crystal; space group; system; theory; remark; result; lab value
strontium iridium rhodium sulfide (SrIrRhS6); P312; -; DFT-PBEsol; -; "mass per unit volume 5.372 g/cm3; average nearest-neighbour interatomic distance 2.416 Å; cell length a 6.519 Å; lattice parameter c 4.830 Å; mean bond length between the S site and its 2 nearest neighbours 2.364 Å"; -
ZnGaSbTe; R3m; -; MS1; -; calculated minimum direct energy gap 0.589 eV; -
Li-Zr-Pt-In compound LiZrPtIn; F-43m; -; DFT (r2SCAN); -; "cell length a 6.508 Å; mass per unit volume 9.835 g/cm3; average nearest-neighbour interatomic distance 2.818 Å; smallest first-neighbour distance of indium 2.818 Å; largest In–ligand distance in the first coordination shell 2.818 Å"; -
N; C2/c; at 2 GPa; PBEsol+D3(BJ); without LO-TO splitting; maximum zone-center phonon frequency (no LO-TO splitting) 2441 1/cm; N2 (Pa-3) at ambient pressure: highest zone-centre phonon = 2328 cm⁻¹ (Raman)